First-principles data

## YGa3Al2 [P-3m1]
DFT-HSE06 results
remark: doubtful: it includes the strain energy of another functional's geometry
E_form: -0.35 eV per atom

## ordered Cs2CaCl2I1.5Br0.5 [Amm2]
DFT-PBEsol results
E_form: -2.08 eV per atom

## LiSrBi [Pnma]
DFT (LDA) results
remark: doubtful: it includes the strain energy of another functional's geometry
E_form: -0.92 eV per atom

## monoclinic double perovskite MgLa2HfO6
SCAN+rVV10 results
remark: doubtful: it includes the strain energy of another functional's geometry
E_form: -3.80 eV per atom

## YbPb [P4/mmm]
DFT-HSE06 results
remark: doubtful: it includes the strain energy of another functional's geometry
E_form: -0.53 eV per atom
observed: formation enthalpy -116.9 kJ/mol, or -0.6058 eV/atom (298 K, Knudsen effusion mass spectrometry)

## stage-1 LiC6
WC results
remark: doubtful: it includes the strain energy of another functional's geometry
E_form: 0.06 eV per atom

## Nb2WMo [P4/mmm]
PET-OMat-S (machine-learned potential) results
E_form: -0.06 eV per atom

## Sc3HfZr2Ru3Ir3 [Imm2]
PET-OMat-S (machine-learned potential) results
E_form: -0.86 eV per atom

## HfTiPd4O12 [C2/m]
SevenNet-0 (machine-learned potential) results
E_form: -1.21 eV per atom

## Ti6C3N2 [C2/m]
DFT-HSE06 results
remark: doubtful: it includes the strain energy of another functional's geometry
E_form: -1.38 eV per atom

## VTa2Si2 [P4/mbm]
DFT-r2SCAN results
E_form: -0.58 eV per atom

## Fe2Ni5 [C2/m]
DFT (LDA) results
remark: doubtful: it includes the strain energy of another functional's geometry
E_form: -0.02 eV per atom